Simulation summary

## ZnO (space group F-43m, No. 216), biaxially strained by +1.5% in the (111) plane
PBEsol results
volume per atom: 12.0 Å^3/atom
lab value: unstrained ZnO (P63mc): volume = 11.80 Å³/atom (diffraction)

## Co2P (space group Fm-3m, No. 225)
PBEsol results
crystallographic density D_x: 7.500 g/cc
mean NN distance: 2.204 Å
lattice constant a: 5.089 Å
mean distance between the cobalt site and the 4 closest atoms: 2.204 Å
lab value: Co2P (Pnma): density = 7.55 g/cm³ (theoretical density)

## Cd3STe2 (space group I-4m2, No. 119)
Stillinger-Weber (force field) results
volume per atom: 30.7 Å^3/atom

## TaRu2Al (space group P4/mmm, No. 123)
r²SCAN results
calculated E_gap: 0.00 eV

## zinc blende ZnS, biaxially strained by +2.4% in the (001) plane
PBEsol results
remark: doubtful
strain along the (001) plane normal: -3.010 %

## Hf2Ni2SnGe (space group P-4m2, No. 115)
PBEsol results
volume per atom: 17.2 Å^3/atom

## LaAgAl2 (space group P4/nmm, No. 129)
optB88-vdW results
volume per atom: 22.7 Å^3/atom

## hcp Cd (space group P63/mmc, No. 194)
PBEsol results
lowest q = 0 optical phonon frequency ν_opt (minus sign if imaginary): 37.77 1/cm

## Al4SbAs3 (space group I-42m, No. 121)
HSE06@PBE results
calculated E_gap: 1.74 eV

## fcc Rh, at p = 10 GPa
r²SCAN results
volume per atom: 13.3 Å^3/atom
lab value: Rh (Fm-3m) at ambient pressure: volume = 13.75 Å³/atom (diffraction)

## TiN (space group Fm-3m), on the lattice of HfN
PBEsol results
mean NN distance: 2.245 Å
mean distance between the titanium site and the 6 closest atoms: 2.245 Å

## Ta2WCu (space group P4/mmm)
PBEsol results
crystallographic density D_x: 16.16 g/cc
mean NN distance: 2.727 Å
lattice constant a: 3.237 Å
c: 5.975 Å
mean distance between the copper site and the 8 closest atoms: 2.720 Å

## SbCuS2 (space group P3m1, No. 156)
PBE results
elastic stiffness constant C13: 46.08 GPa
elastic stiffness constant C33: 114.4 GPa
elastic stiffness constant C44: 24.46 GPa
Poisson's ratio (Voigt–Reuss–Hill average): 0.321
polycrystalline longitudinal sound velocity: 4.643 km/s
polycrystalline shear wave velocity: 2.382 km/s
lab value: SbCuS2 (Pnma): longitudinal speed of sound = 3.13 km/s (single crystal, ultrasound)

## Ca2N (space group R-3m, No. 166), at p = 3 GPa
PBE results
resistivity–mean free path product in the basal plane: 20.98 10⁻¹⁶ Ω m²
ρλ along the c-axis: 178.7 10⁻¹⁶ Ω m²

## zinc-blende AlAs (space group F-43m), +1% uniaxial strain along [001], other dimensions held
PBE+D3 results
remark: doubtful
m_e*: 0.32 m_e
lab value: unstrained AlAs (zincblende, F-43m): electron mass = 0.35 m_e (300 K)

## Zr2VCN2 (space group P3m1, No. 156)
PBEsol results
volume per atom: 10.9 Å^3/atom